Calculated properties

According to PBE, CuBiSCl2 in Cmcm (-3% uniaxial strain along [010]) (remark: without LO-TO splitting) has a maximum zone-center phonon frequency (no LO-TO splitting) of 310 cm^-1. According to r²SCAN, HfTiO4 in Cm (+1% biaxial strain in the (010) plane) has a computed band gap of 3.49 eV. Experiment gives HfTiO4 (orthorhombic, Pbcn) an optical gap of 3.42 eV (nanostructure, nanocrystalline sputtered film, allowed indirect transition, optical transmission). At the Stillinger-Weber (force field) level, Cd3Zn3S5Te in P3m1 (remark: without LO-TO splitting) shows a maximum zone-center phonon frequency (no LO-TO splitting) of 443 cm^-1. At the PBEsol level, Al2AsBi in P3m1 (on the lattice of Al2AsSb) shows an avg. NN distance rNN of 2.506 angstrom and a ⟨d⟩ from the Bi site to its 4 NNs of 2.648 angstrom. According to HSE06@PBE, CaZnAsI in Pmm2 has a computed lowest direct bandgap of 2.330 eV. At the LDA level, willemite-II Si3N4 in I-43d (remark: without LO-TO splitting) shows a maximum zone-center phonon frequency (no LO-TO splitting) of 941 cm^-1. In experiments on Si3N4 (P63/m), the highest zone-centre phonon is 1047 cm⁻¹ (Raman). According to PBEsol, cinnabar (HgS) in P3_121 (remark: doubtful) has a computed lowest direct bandgap of 1.062 eV. Experiment gives it a band gap of 2.0 eV (α (cinnabar, hexagonal)). At the AM05 level, H4CoO2BrCl in Cm (spins alternating (110) planes) shows a total magnetic moment per atom of 0.00 μB/atom. At the SevenNet-l3i5 (machine-learned potential) level, CaLa2SnO6 in R-3 shows a volume of 15.0 Å3/atom. According to r²SCAN, CsCl-type LaHg in Pm-3m has a volume of 29.9 Å3/atom. Experiment gives it a volume of 28.25 Å³/atom (diffraction). At the PBE level, NbSiC2 in P-4m2 (remark: without LO-TO splitting) shows a maximum zone-center phonon frequency (no LO-TO splitting) of 678 cm^-1. According to PBEsol, a freestanding sheet of InBr3 has an EA of 4.25 eV. According to PET-MAD-S 1.6 (machine-learned potential), PtAu in P-6m2 has a Hill shear modulus of 32.88 GPa, a modulus of elasticity (Hill average) of 92.82 GPa, an E − E(CuPt-type) of 37.06 meV/atom, a Voigt-Reuss-Hill Poisson ratio ν_VRH of 0.412, an aggregate compressional wave velocity VP of 3.331 km/s and a S-wave velocity of the polycrystalline material of 1.291 km/s. According to PBEsol, RbMnTe2 in I-4m2 (+3% biaxial strain in the (001) plane, other dimensions held) (remark: doubtful) has an energy difference ΔE with respect to the unstrained lattice of 9.766 meV/atom. At the PET-OMat-S (machine-learned potential) level, WSeO6 in P21 shows a Hill shear modulus of 42.46 GPa, a modulus of elasticity (Hill average) of 105.8 GPa, a Voigt-Reuss-Hill Poisson ratio ν_VRH of 0.246, an aggregate compressional wave velocity VP of 4.793 km/s, a S-wave velocity of the polycrystalline material of 2.784 km/s and a Debye temperature from elastic wave velocities of 385.3 K. At the PBEsol level, Li2AgSn in F-43m shows a density of states within about 0.2 eV of the Fermi energy of 0.259 states/eV per atom and an average electron speed at the Fermi level of 10.27 10⁵ m/s. At the r²SCAN level, Ti5Ga4 in P63/mcm shows a volume of 15.9 Å3/atom. As measured, it has a volume of 16.21 Å³/atom (diffraction). At the MACE-MPA-0 (machine-learned potential) level, Bi2RuScO6 in R3 shows a Hill shear modulus of 40.67 GPa, a modulus of elasticity (Hill average) of 106.9 GPa, a C11 of 178.4 GPa, a C12 of 106.8 GPa, a C13 of 65.36 GPa and a C33 of 99.10 GPa. According to PBEsol, Pt6GeSi2 in P-62m has a lattice parameter a of 6.624 angstrom, a cell parameter along the c axis of 3.482 angstrom, a density ρ of 16.31 g/cc and an avg. NN distance rNN of 2.431 angstrom. At the optB88-vdW level, HfZr2TaS8 in P2/m shows a density of states within about 0.4 eV of the Fermi energy of 0.257 states/eV per atom. According to MACE-MPA-0 (machine-learned potential), Ga4Sb3P in P-43m (remark: without LO-TO splitting) has a maximum zone-center phonon frequency (no LO-TO splitting) of 323 cm^-1. According to PBE+U, TlFeW2O8 in P2/c has a maximum local spin moment of 4.320 μ_B. At the MACE-MPA-0 (machine-learned potential) level, TiNbSi4 in Amm2 shows a K0 of 159 GPa. According to rigid-ion Morse (force field), SrCaTi2O6 in P4/mmm has a Hill shear modulus of 99.36 GPa, a modulus of elasticity (Hill average) of 250.2 GPa, a C11 of 269.7 GPa, a C12 of 126.6 GPa, a C13 of 123.7 GPa and a C33 of 269.0 GPa. At the PET-OMat-S (machine-learned potential) level, CuMnRh2F12 in P-1 (remark: not the ground state) shows a lowest optical phonon frequency at Γ (imaginary shown as negative) of 80.95 cm^-1. At the MACE-MPA-0 (machine-learned potential) level, zinc-blende BP in F-43m (+3% biaxial strain in the (001) plane, other dimensions held) shows a lowest optical phonon frequency at Γ (imaginary shown as negative) of 470.4 cm^-1. At the PW91 level, SiGe in Pm (-0.8% uniaxial strain along [010]) (remark: doubtful: the gap is so narrow that the bands may be inverted) shows a harmonic mean of the directional hole effective masses of 0.141 m₀. According to PET-OMat-S (machine-learned potential), PtPdGeSi in Pm (-3% uniaxial strain along [100]) has a volume of 15.9 Å3/atom. According to PET-OMat-S (machine-learned potential), Ti4Co5Ni in P4/mmm (+0.5% biaxial strain in the (110) plane) has a volume of 12.8 Å3/atom. According to r2SCAN+D3(BJ), Cu2InAlO4 in P-3m1 has a volume of 11.6 Å3/atom. At the MACE-MPA-0 (machine-learned potential) level, a sheet of HfSnS2Se2 (+1.5% uniaxial strain along a shortest lattice vector, other dimensions held) shows an energy difference ΔE with respect to the unstrained lattice of 1.868 meV/atom and a 2D uniaxial stress σ (positive in tension) of 0.951 N/m. According to PBE, Sn2ZrTiO6 in I4mm (remark: doubtful) has a conduction-band effective mass of 1.07 m₀.